DFT results

Task: estimate the HSE result for a slab model of the (001) surface of NbRhPt$_3$ (~8 Å slab cut parallel to {110} of the tetragonal parent structure, with Ta occupying the outermost Nb sites).
Answer: calculated band gap 0.00 eV

Q: What does HSE give for the (010) surface plane of CsNa$_2$H$_2$F (Immm) (4.6 Å slab)?
A: The calculated band gap is 4.17 eV.

Task: estimate the HSE result for the (110) surface plane of Cu$_3$BiS$_4$ (Pmn2$_1$) (9.9 Å slab).
Answer: calculated band gap 0.00 eV

Q: What does GGA-PBEsol give for the (001) surface of CsF2 (I4/mmm) (14.2 Å film)?
A: The calculated band gap is 0.72 eV.

Task: estimate the LDA result for a slab model of the (110) surface of Au$_2$Al (approx. thickness 10 Å, Cu instead of the outermost Au).
Answer: calculated band gap 0.00 eV

Q: What does HSE give for V3WRu2 (Cmmm)?
A: The calculated band gap is 0.00 eV.

Q: What does HSE give for the (010) surface plane of VAlO$_3$ (P2$_1$/m) (12.2 Å slab) (remark: not the ground state)?
A: The calculated band gap is 2.57 eV.

Q: What does LDA give for InGa$_2$N$_3$ (Pmn2$_1$)?
A: The calculated band gap is 0.69 eV.

Q: What does HSE give for the (100) surface of Zr2PdH2 (I4/mmm) (6.3 Å film)?
A: The calculated band gap is 0.00 eV.

Q: What does PBEsol+SOC give for a slab model of the (001) surface of YScSb$_2$ (film thickness ~8 Å, {110}-oriented with respect to the parent cubic axes, Bi in place of the outermost Sb)?
A: The calculated band gap is 0.00 eV.

Q: What does r²SCAN give for the (11-20) surface plane of RbBiF$_6$ (rubidium hexafluorobismuthate) (R-3) (11.7 Å slab)?
A: The calculated band gap is 3.88 eV.

Q: What does HSE give for the (100) surface plane of MgPtIn (I4mm) (8.7 Å slab)?
A: The calculated band gap is 0.00 eV.

Q: What does HSE give for a slab model of the (101) surface of CaLa$_2$O$_2$ (thickness t ≈ 12 Å (ordered-cell indices))?
A: The calculated band gap is 0.00 eV.

Task: estimate the r²SCAN result for Ni$_2$H (P-3m1).
Answer: calculated band gap 0.00 eV

Q: What does HSE03 give for the (110) surface plane of Zr$_2$NbAu (P4/mmm) (9.7 Å slab)?
A: The calculated band gap is 0.00 eV.

Q: What does r²SCAN give for In$_3$Ge (I4/mmm)?
A: The calculated band gap is 0.00 eV.

Q: What does HSE give for the (100) surface plane of ScPtCu (I4mm) (6.7 Å slab)?
A: The calculated band gap is 0.00 eV.

Q: What does SCAN0 give for TeOS (P2$_1$/m)?
A: The calculated band gap is 3.32 eV.

Q: What does HSE give for a (001) film of AgBS2 (about 9 Å thick (on the ordered crystal's own axes), with Se for the outermost S)?
A: The calculated band gap is 2.69 eV.

Task: estimate the HSE result for the (11-20) surface plane of RhCu$_2$Al$_3$ (P-3m1) (8.4 Å slab).
Answer: calculated band gap 0.00 eV

Task: estimate the r²SCAN result for a slab model of the (110) surface of Hf$_2$ZnIn (approx. thickness 8 Å, Al instead of the outermost In).
Answer: calculated band gap 0.00 eV

Q: What does HISS give for In$_2$S$_3$ (indium sulfide) (Imm2)?
A: The calculated band gap is 2.37 eV.
When In2S3 (beta, tetragonal, I41/amd) is measured, the band gap is 2.0 eV (single crystal, optical absorption).

Q: What does LDA give for the (010) surface plane of AcHO$_2$ (P2$_1$/m) (12.2 Å slab)?
A: The calculated band gap is 2.59 eV.

Q: What does HSE give for the (010) surface of BaAuBiSe3 (P21/m) (6.4 Å film) (remark: doubtful: the cells may differ in a second way, such as a distortion that only some of them made, so their differences needn't come from the stated change)?
A: The calculated band gap is 1.36 eV.